Computed values

crystal, symmetry, case, functional, remark, calculated energy gap [eV], experimental value
ZB gallium(III) arsenide, -, -, HSE06, -, 1.36, band gap = 1.4 eV (300 K)
CuGaPt2, P4/mmm, -, LDA, -, 0.00, -
HfPt3Zr4N2, Fmmm, -, PBEsol, -, 0.00, -
titania-II, -, -1.5% biaxial strain in the (001) plane, DD-r²SCANH, -, 4.31, "TiO2 (Pbcn): band gap = 3.18 eV (powder, nanostructure, valence-loss EELS and UV-VIS diffuse reflectance)"
ferrous sulfide (FeS), P6_3/mmc, -, HSEsol, doubtful, 0.65, "FeS (hexagonal troilite, P-62c): band gap = 0.04 eV"
BeZn3S4, P-43m, -, HSE06, -, 4.04, -
HfPt2S6, C2/m, -, LDA, -, 0.88, -
GeSiO4, Cmmm, -, WC, -, 3.15, -